{"compound": "rutile magnesium fluoride", "system": "(110) surface plane, 13.1 Å slab", "method": "r2SCAN", "remark": "doubtful: it includes the strain energy of another functional's geometry", "surface energy per unit area [J/m^2]": 0.79}
{"compound": "diamond-cubic Ge", "space_group": "Fd-3m", "system": "neutral Cu interstitial, 32-atom cell", "method": "PBEsol", "calculated highest occupied to lowest unoccupied eigenvalue gap [eV]": 0.000}
{"compound": "ordered Ge0.75Si0.25", "space_group": "P63mc", "system": "(10-10) surface plane, H-passivated thin film, t = 6.9 Å", "method": "HSE06", "ionization potential [eV]": 5.00}
{"compound": "B3 aluminum phosphide", "system": "(110) surface plane, 15.6 Å slab", "method": "PBE", "electron affinity [eV]": 4.46}
{"compound": "Ni3Cl5Br", "space_group": "Cm", "method": "vdW-DF2", "net magnetization [μ_B/atom]": 0.67}
{"compound": "GeSb2Te4 (GST124)", "space_group": "R3m", "system": "2D sheet, 1-layer", "method": "rVV10", "E_form [eV/atom]": -0.05}
{"compound": "L10 PdPt", "method": "PET-OMat-S (machine-learned potential)", "atomic volume [A^3/atom]": 15.4}
{"compound": "Sn3GeSi2N8", "space_group": "Pm", "system": "neutral silicon vacancy (site 1 of 2), 28-atom simulation cell, with respect to the elemental phases", "method": "LAK", "remark": "doubtful: it includes the strain energy of another functional's geometry", "formation energy E_f [eV]": 10.19}
{"compound": "SiSn", "space_group": "F-43m", "system": "(110) surface, 6.4 Å film, hydrogen-capped", "method": "PBE", "electron affinity [eV]": 3.36}
{"compound": "Zr4CP4", "space_group": "I4/mmm", "system": "(100) surface, 9.2 Å film", "method": "r2SCAN", "remark": "doubtful: it includes the strain energy of another functional's geometry", "surface energy per unit area [J/m^2]": 0.77}
{"compound": "dreyerite (BVO)", "system": "(110) surface plane, 7.8 Å slab", "method": "PBE", "ionization potential [eV]": 7.49}
{"compound": "ζ-Fe2N-type ditungsten carbide", "method": "PBEsol", "atomic volume [A^3/atom]": 12.3}
{"compound": "Ga3AlPAs3", "space_group": "P1", "system": "zinc substitutional on aluminum, 1 in every 4 substituted", "method": "PET-OMat-S (machine-learned potential)", "ΔE_sub [eV]": 0.78}
{"compound": "Cd4SSeTe2", "space_group": "R3m", "system": "aluminum substitutional on cadmium (next to 3 Se and 1 Te), 1 in every 16 substituted", "method": "PET-OMAD-S (machine-learned potential)", "ΔE_sub [eV]": 0.07}
{"compound": "fcc indium", "method": "PBE", "density of states N(E) averaged over approximately E_F ± 0.4 eV [states/eV per atom]": 0.479}
{"compound": "MgCdZn2SeTe3", "space_group": "Pm", "method": "LDA", "effective mass of electrons [m0]": 0.08}
{"compound": "SnSi3", "space_group": "R3m", "system": "(11-20) surface, 10.2 Å film, hydrogen-capped", "method": "r2SCAN", "ionization potential [eV]": 4.72}
{"compound": "rock-salt ScP", "space_group": "Fm-3m", "system": "(001) surface, 8.0 Å film", "method": "LDA", "electron work function [eV]": 4.47}
{"compound": "Hf2Ge3SiN8", "space_group": "R-3m", "method": "SevenNet-l3i5 (machine-learned potential)", "elastic stiffness coefficient c44 [GPa]": 55.74, "maximum zone-centre phonon frequency ω_max of the modelled cell [cm⁻¹]": 834.5, "ν (Hill average)": 0.361, "longitudinal wave velocity of the polycrystalline aggregate [km/s]": 6.408, "aggregate shear-wave velocity V_S [km/s]": 2.985, "Debye temperature Θ_D from the average sound velocity [K]": 447.9}
{"compound": "Nb3CN2", "space_group": "P-6m2", "method": "PBEsol", "density of states N(E) averaged over approximately E_F ± 0.4 eV [states/eV per atom]": 0.390}
{"compound": "Pb4FeRuTa2O12", "space_group": "I4/mmm", "method": "PET-OMat-S (machine-learned potential)", "remark": "doubtful: the cell and its end members may not have kept one structure", "ΔE_mix vs. P4/mmm Pb2FeTaO6 and P4/mmm Pb2RuTaO6 [meV/atom]": -7.447}
{"compound": "ordered W0.5Mo0.5Se2", "space_group": "Pmma", "method": "PBE+D3(BJ)", "unit-cell parameter a [Å]": 12.76, "lattice parameter b [Å]": 3.279, "unit-cell edge length c [Å]": 5.680, "density ρ [g/cm3]": 8.325, "average nearest-neighbour interatomic distance [Å]": 2.529, "average interlayer spacing [Å]": 6.380}
{"compound": "CsAgO", "space_group": "I4/mmm", "experiment": "a = 10.243, c = 6.168 Å (diffraction); CsAgO (KAgO type, I-4): density = 5.26 g/cm³ (X-ray density)", "method": "PBEsol", "unit-cell parameter a [Å]": 10.14, "unit-cell edge length c [Å]": 6.145, "density ρ [g/cm3]": 5.397, "average nearest-neighbour interatomic distance [Å]": 2.340, "mean interatomic distance between cesium and its 4 nearest neighbouring atoms [Å]": 3.015}
{"compound": "Cd3SSe2", "space_group": "Cmc21", "method": "PBE", "atomic volume [A^3/atom]": 28.5}
{"compound": "Pb2ZrTiO6 (PZT 50/50)", "space_group": "P4mm", "system": "nitrogen substitutional on oxygen (next to 1 Zr), 1 in every 18 substituted", "method": "PBEsol", "remark": "doubtful: the moment doesn't fit the electron count, so bands are partly filled on this k-mesh", "total spin magnetic moment of the cell [μ_B]": 0.558, "maximum atom-resolved spin moment [μ_B]": 0.274}
{"compound": "GaB5As6", "space_group": "Cm", "system": "silicon substitutional on arsenic (site 5 of 6), 1 in every 18 substituted", "method": "LDA", "remark": "doubtful: it includes the strain energy of another functional's geometry", "ΔE_sub [eV]": 0.11}
{"compound": "Fe2PtPd", "space_group": "Pmmm", "system": "(110) surface plane, 6.5 Å slab", "method": "PBEsol", "average nearest-neighbour interatomic distance [Å]": 2.595, "film thickness (nucleus to nucleus) [Å]": 4.356, "shortest interatomic distance [Å]": 2.581}
{"compound": "CoNiB2", "space_group": "Amm2", "system": "(010) surface plane, 7.3 Å slab", "method": "PBE", "calculated bandgap energy [eV]": 0.00}
{"compound": "CdCl2-type cobalt(II) chloride", "space_group": "R-3m", "system": "2D sheet, 2L", "method": "PBE", "electron affinity [eV]": 5.85}
{"compound": "CsK2TeH", "space_group": "P4/mmm", "method": "PET-OMat-S (machine-learned potential)", "maximum zone-centre phonon frequency ω_max of the modelled cell [cm⁻¹]": 813.1}
{"compound": "MoSSe", "space_group": "C2/m", "system": "sheet, 1 layer", "experiment": "MoSSe (P3m1): band gap = 1.96 eV (film, 1 layer, 13 K, scanning tunnelling spectroscopy)", "method": "HSE06@PBE", "calculated bandgap energy [eV]": 2.25}
{"compound": "theta-aluminum oxide", "system": "(100) surface plane, 17.4 Å slab", "experiment": "Al2O3 (phase not stated): electron affinity = 1 eV", "method": "HSE06@PBE", "electron affinity [eV]": 2.17}